First-principles data

Task: estimate the optB86b-vdW result for skutterudite NiSb3.
Answer: density of states within about 0.4 eV of the Fermi level 0.526 states/eV per atom

Q: What does PET-OMat-S (machine-learned potential) give for IrNiGeSi (Pmn21, orthorhombic)?
A: The energy of formation is -0.5 eV/atom.

Task: estimate the SevenNet-0 (machine-learned potential) result for AgGaSn2O6 (R3, rhombohedral).
Answer: shear modulus (Hill average) 46.69 GPa, Young's modulus (Hill average) 125.9 GPa, elastic constant C11 249.2 GPa, elastic constant C12 135.6 GPa, elastic constant C13 84.65 GPa and elastic constant C33 177.9 GPa

Q: What does DFT (LDA) give for AgCuMn2As2 (Pm) (-1.5% uniaxial strain along [100])?
A: The density of states within about 0.4 eV of the Fermi level is 0.442 states/eV per atom and the largest spin moment on one atom is 3.721 μB.

Q: What does DFT (LDA) give for LiAgCl2 (I41/amd, tetragonal)?
A: The hole mass (harmonic mean over directions) is 0.597 m_e.

Q: What does DFT-PBEsol give for Sn4Ge2Se3Te3 (P3m1, trigonal) (shear strain of +6.75% between the [0001] and [11-20] directions) (remark: doubtful: the gap is so narrow that the bands may be crossed or inverted)?
A: The theoretical smallest direct gap is 0.405 eV.

Task: estimate the DFT (LDA) result for orthorhombic tridymite (SiO2) (C2221, orthorhombic).
Answer: volume 13 Å³/atom
In experiments on it, the volume is 15.08 Å³/atom (diffraction).

Q: What does AM05 give for zinc-blende SiGe (F-43m)?
A: The volume is 22 Å³/atom.

Q: What does optB88-vdW give for InTaAs2Cl2 (Pm, monoclinic) (+0.8% (001) biaxial strain)?
A: The energy relative to the unstrained cell is 0.571 meV/atom and the mean in-plane stress, positive in tension is 0.380 GPa.

Q: What does DFT (LDA) give for Ta2NbVO10 (Pm, monoclinic)?
A: The mean electron mass is 0.61 m_e.

Q: What does optB88-vdW give for delafossite PdCoO2 (R-3m, rhombohedral) (under 3 GPa)?
A: The theoretical band gap is 0.0 eV.
Measurements on PdCoO2 (R-3m) at ambient pressure find a band gap of 0 eV (a metal, no gap).

Q: What does DFT-PBE give for γ-Si3N4 (Fd-3m, cubic)?
A: The shear modulus (Hill average) is 248.6 GPa, the Young's modulus (Hill average) is 581.5 GPa, the elastic constant C11 is 513.9 GPa, the elastic constant C12 is 182.9 GPa and the elastic constant C44 is 326.6 GPa.
Measurements on Si3N4 (Fd-3m) find a shear modulus of 148 GPa (γ, spinel, nanoindentation) and a Young's modulus of 583.8 GPa (cubic spinel (gamma), ceramic, Brillouin scattering).

Task: estimate the MACE-MPA-0 (machine-learned potential) result for edgarbaileyite (Hg6Si2O7) (-1% (010) biaxial strain).
Answer: energy relative to the unstrained cell 1.731 meV/atom and mean in-plane stress, positive in tension -1.513 GPa

Task: estimate the DFT (LDA) result for MnCoPdNi (Pmm2, orthorhombic) (+2% (010) biaxial strain).
Answer: net moment 1.5 μB/atom

Task: estimate the DFT-PBEsol result for a sheet of As6SSe4Te4 (remark: doubtful).
Answer: electron affinity 4.4 eV

Task: estimate the HSE06@PBE result for Li8HfO6 (R-3) (+1.6% biaxial strain in the (0001) plane).
Answer: theoretical smallest direct gap 7.177 eV

Q: What does DFT-PBE give for GeTiO3 (P4mm, tetragonal)?
A: The volume is 13 Å³/atom.

Q: What does DFT-PBE give for Fe3CoB4 (Imm2) (remark: doubtful: it includes the strain energy of another functional's geometry)?
A: The energy of formation is -0.4 eV/atom.

Q: What does DFT-PBEsol give for ordered Mg0.25Zn0.75S (Pm, monoclinic)?
A: The hole mass (harmonic mean over directions) is 0.453 m_e.

Q: What does DFT-PBEsol give for RuAl2 (I4/mmm, tetragonal)?
A: The bulk modulus is 179 GPa.

Task: estimate the rev-vdW-DF2 result for alpha-SnS (Pnma) (+1% uniaxial strain along [001]).
Answer: longest distance from S to its first shell of neighbours 2.689 Å and mean transverse strain -0.314 %

Q: What does DFT-PBEsol give for an atomically thin sheet of MoReS4 (under an in-plane biaxial strain of -1.6%)?
A: The work function is 4.4 eV.

Task: estimate the GFN1-xTB (tight binding) result for ordered Si0.375Ge0.625 (Pmm2, orthorhombic) (+0.75% (100) biaxial strain).
Answer: energy relative to the unstrained cell 1.155 meV/atom and mean in-plane stress, positive in tension 1.045 GPa

Task: estimate the PBE+U result for Li3Ag2CrF8 (R-3m, rhombohedral).
Answer: largest spin moment on one atom 2.930 μB

Task: estimate the DFT-PBEsol result for TiW3C2 (P63/mmc, hexagonal) (at the lattice parameters of HfW3C2).
Answer: density of states within about 0.4 eV of the Fermi level 0.814 states/eV per atom

Task: estimate the DFT-PBE result for AuFeOTe (Cmme, orthorhombic) (-1.5% (001) biaxial strain) (remark: doubtful: the average over energy may be far from the value at the Fermi level itself, and can even change the other way).
Answer: density of states within about 0.4 eV of the Fermi level 0.723 states/eV per atom

Q: What does WC give for InAuO (P4/mmm, tetragonal)?
A: The density of states within about 0.2 eV of the Fermi level is 0.340 states/eV per atom and the mean Fermi velocity is 6.293 10⁵ m/s.

Q: What does DFT-PBE give for TaWRu (P3m1, trigonal)?
A: The density is 15.88 g/cm³, the mean distance to the nearest neighbour is 2.743 Å, the lattice constant a is 2.848 Å, the lattice constant c is 6.935 Å and the mean distance from the Ru site to its 12 nearest neighbours is 2.806 Å.

Q: What does DFT (LDA) give for RbAg3O2 (P-3m1, trigonal)?
A: The hole mass (harmonic mean over directions) is 0.733 m_e.

Q: What does DFT-HSE06 give for hexagonal InN?
A: The theoretical smallest direct gap is 0.601 eV.
Experimentally, InN (P63mc) has a band gap of 0.7 eV (approximate).

Q: What does LAK give for cubic perovskite RbMnF3 (Pm-3m) (remark: doubtful)?
A: The hole mass (harmonic mean over directions) is 3.949 m_e.

Task: estimate the DFT-PBE result for Nb2CN (P-3m1) (+2% biaxial strain in the (0001) plane, other dimensions held).
Answer: density of states within about 0.2 eV of the Fermi level 0.463 states/eV per atom